Cr3GaN (space group R-3m), Hg substituting for Ga, 1 in 7
functional: r²SCAN+SOC
N(E) within ~0.4 eV of E_F: 0.936 states/eV per atom

Ta2Cr2O11 (space group R-3m), two-dimensional (2D) nanosheet, 2 monolayers
functional: r²SCAN+rVV10
cleavage energy E_cl: 0.39 J/m2

TiPd6Bi (space group P4/mmm), neutral Ti-on-Bi antisite, 32-atom cell
functional: WC
N(E) within ~0.4 eV of E_F: 0.491 states/eV per atom

MgV2P2O10 (space group C2/m)
functional: r²SCAN0
remark: doubtful
theoretical widest gap in the density of states around E_F: 4.835 eV

Ca2Rh4Sn3Sb (space group P-4m2), neutral vacancy on the Sn sublattice (4-fold site), supercell of 30 atoms
functional: DFT-PBEsol
N(E) within ~0.4 eV of E_F: 0.529 states/eV per atom

Hf6CuTe2, (10-10) thin film, thickness: approx. 13 Å, indexing: ordered cell, substitution: Zr for outermost Hf
functional: DFT-r2SCAN
remark: doubtful: the cells may be in different spin or electronic states, so their differences needn't come from the stated change
N(E) within ~0.2 eV of E_F: 0.611 states/eV per atom

ordered Sn0.25Ge0.6875Si0.0625 (space group P3m1)
functional: optPBE-vdW
N(E) within ~0.4 eV of E_F: 0.154 states/eV per atom

KFeTi2O6 (space group C2/c), substitutional S impurity at the O site (site 3 of 3), site fraction 1/24
functional: r²SCAN+rVV10
remark: not the ground state; doubtful: it includes the strain energy of another functional's geometry
substitution energy E_sub: 2.93 eV

Nb2WMo4 (space group R3m), substitutional Sn impurity at the Nb site (site 1 of 2), site fraction 1/8
functional: DFT-r2SCAN
N(E) within ~0.4 eV of E_F: 0.521 states/eV per atom

Ba3NiGe2O8 (space group P-3m1), substitutional F impurity at the O site (5-fold site), site fraction 1/16
functional: vdW-DF-cx
net μ_spin per cell: 3 Bohr magnetons
maximum atom-resolved spin moment: 1.342 Bohr magnetons

Ga13Pb2As12Sb3 (space group Cm), distant dopant pair
functional: optB88-vdW
remark: doubtful: it includes the strain energy of another functional's geometry
pair association energy (negative favors association): 0.185 eV

LaBiO4(0 0 1) surface (space group C2/c), d_slab = 10.3 Å
functional: DFT-r2SCAN
E_vac − E_VBM: 5.93 eV

Sn5Se5S (space group C2/m), (100) surface, 12.2 Å film
functional: DFT (LDA)
workfunction: 5.32 eV

SrCoZnP (space group P4/nmm)
functional: PBEsol+DMFT
highest long-lived on-site d-electron moment in the paramagnetic (PM) phase: 0.253 Bohr magnetons
largest instantaneous d-shell magnetic moment: 1.411 Bohr magnetons
quasi-particle mass in units of the bare band mass: 1.312

BaVAsO6 (space group P312)
functional: WC
electron effective mass: 1.01 mₑ

omega-phase titanium
functional: SevenNet-l3i5 (machine-learned potential)
cell volume per atom: 17.0 Å3/atom
measured: Ti (P63/mmc): volume = 17.66 Å³/atom (diffraction)

M'-type yttrium tantalate, substitutional Sn impurity at the Y site, site fraction 1/4
functional: DFT-PBEsol
theoretical widest gap in the density of states around E_F: 2.022 eV
theoretical E_LUMO − E_HOMO: 0.000 eV
measured: YTaO4 (P2/c): optical gap = 5.1 eV (at an unstated temperature, from absorption and luminescence, on a powder)

CoAu2In2 (space group P3m1), substitutional Li impurity at the Au site (11-fold site), site fraction 1/12
functional: SOGGA
remark: doubtful
degree of spin polarisation around E_F: -48.96 %
net μ_spin per cell: 7.161 Bohr magnetons

CaLa2Se4 (space group I-42d), Cl substituting for Se, 1 in 16
functional: OFR2
remark: doubtful: it includes the strain energy of another functional's geometry
substitution energy E_sub: 0.32 eV

CsRbPdS2 (space group Imm2)
functional: TM
theoretical widest gap in the density of states around E_F: 1.189 eV
theoretical E_LUMO − E_HOMO: 1.189 eV

Tl3OAt (space group P63/mmc)
functional: DFT-HSE06
theoretical E_g^dir: 1.785 eV
hole conductivity effective mass (directional harmonic mean): 0.379 mₑ

La2AgCu (space group Pmn21), substitutional Au impurity at the Ag site, site fraction 1/8
functional: DFT-PBEsol
substitution energy E_sub: -1.16 eV

Mo3VSe8 (space group Pmm2), neutral vacancy on the Mo sublattice (site 3 of 3), relative to the pure elements, supercell of 24 atoms
functional: r²SCAN+rVV10
ΔE_f: 5.59 eV

Ta5NbRu6 (space group C2/m)
functional: AM05
N(E) within ~0.4 eV of E_F: 0.684 states/eV per atom